In experiments on Ni0.5Pt0.5 (alloy, Fm-3m), the saturation moment per atom is 0.22 μB (average moment per atom).
Task: estimate the GGA-PBE result for NiPt in R-3m.
Answer: net spin moment 0.52 Bohr magnetons per atom